Calculated properties

crystal; space group; system; functional; remark; calculated energy band gap [eV]; experiment
β-trigermanium tetranitride; P63/m, no. 176; -; MS2; -; 2.39; -
rock-salt silver monochloride; -; single point on the r2SCAN geometry; hybrid DFT (HSE06); -; 2.41; band gap = 3.25 eV (NaCl structure, indirect, at low temperature)
Tl6SeI4; P4/mnc; -; rVV10; -; 1.31; band gap = 1.86 eV
orthorhombic lithium indium disulfide; -; -; HSE06+D3; -; 3.47; band gap = 3.57 eV (orthorhombic wurtzite-type (beta-NaFeO2 type), single crystal, 300 K, optical absorption edge)
Zn2Mo3O8; P63mc, no. 186; based on the r²SCAN + U crystal structure; r2SCANh; -; 2.68; band gap = 1.75 eV (polar hexagonal A2Mo3O8 (kamiokite type), single crystal, optical transmittance)
Li2In2SiSe6; Cc, no. 9; r2SCAN+rVV10 optimized structure; G₀W₀@PBE; -; 2.76; band gap = 2.54 eV (powder)
Na2In2SiS6; Cc, no. 9; single point on the r2SCAN geometry; r2SCANh; -; 3.48; band gap = 3.27 eV (monoclinic)
roquesite (copper indium disulfide); -; single point on the r2SCAN geometry; B3LYP; -; 1.45; band gap = 1.53 eV (chalcopyrite)
3R-zirconium(II) chloride; -; -; revPBE; it relaxed far from the starting structure; 0.97; -
monoclinic molybdenum(IV) oxide; P21/c, no. 14; -; revPBE; -; 0.00; -
orthorhombic neodymium ferrite; -; based on the r²SCAN + U crystal structure; PBE0; 4f levels left out; 4.40; optical gap = 2.06 eV (orthorhombic)
Cs2CdGe3Se8; P212121, no. 19; r2SCAN+rVV10 optimized structure; hybrid DFT (HSE06); -; 2.40; band gap = 2.49 eV (orthorhombic)
K3SmGa3B12S12I; P6322, no. 182; single point on the r2SCAN geometry; TASK; 4f levels left out; 3.40; optical gap = 2.35 eV (diffuse reflectance)
antifluorite dilithium selenide; -; -; HSE06+D3; -; 3.73; -
δ-yttrium sesquisulfide; -; -; r2SCANh; -; 2.45; band gap = 2.58 eV (monoclinic)
orthorhombic LaGaO3; Pnma; on the r2SCAN structure; G₀W₀@r2SCAN, plus r2SCAN's shift by spin-orbit coupling; -; 5.86; band gap = 4.4 eV
CsDyCdSe3; Cmcm, no. 63; -; PBE0; 4f levels left out; 3.73; band gap = 2.57 eV (single crystal, (010) face)
chalcopyrite AISe; -; -; hybrid DFT (HSE06); -; 0.97; band gap = 1.2 eV (powder, optical band gap)
Mn2Mo3O8; P63mc; on the r2SCAN+U structure; HISS; -; 3.24; -
aluminum oxide chloride; Pmmn, no. 59; -; MS2; -; 6.59; -
chalcopyrite zinc tin diarsenide; -; -; r2SCAN, corrected for spin-orbit coupling; -; 0.23; band gap = 0.73 eV (chalcopyrite, 300 K)
monoclinic tungstic oxide; P21/c, no. 14; single point on the r2SCAN geometry; QSGW; -; 4.12; band gap = 2.7 eV
alpha-sodium metathioantimonite; -; single point on the r2SCAN geometry; PBE0; -; 2.19; band gap = 1.73 eV (monoclinic, powder, 300 K, UV-Vis diffuse reflectance)
NaGe3P3; Pmc21, no. 26; single point on the r2SCAN geometry; G₀W₀@r2SCAN; -; 2.03; optical gap = 2.06 eV (at an unstated temperature, by diffuse reflectance)